NaTi2Cl6 (#162) by rev-vdW-DF2 → volume 22.8 Å³/atom
CrMoCl6 (#8) by DFT-r2SCAN → volume 24.2 Å³/atom
CsKPd2F6 (#225) by DFT-r2SCAN → volume 16.1 Å³/atom
Fe2OF4·4H2O (C2/m) by r2SCAN+U+rVV10 → volume 8.5 Å³/atom
ZrNbAl (#194) by DFT-r2SCAN → volume 18.7 Å³/atom
diiron silicide (#164) by DFT-r2SCAN → volume 10.6 Å³/atom
CeCo2Ge2 (I4/mmm) by DFT-r2SCAN → volume 16.5 Å³/atom
RbNbMo2Te3 (P21/m) by DFT-PBE → volume 30.1 Å³/atom
Cs2Ag3TlP2 (#166) by r2SCAN+rVV10 → volume 29.4 Å³/atom
Ag3Ni2F7 (#139) by r2SCAN+U → volume 12.9 Å³/atom
KAcSiS4 (#11) by HSEsol → volume 26.4 Å³/atom
FeVMoO7 (#146) by PBE+U → volume 18.9 Å³/atom; vs measured: FeVMoO7 (P-1): volume 14.30 Å³/atom (153 K, diffraction)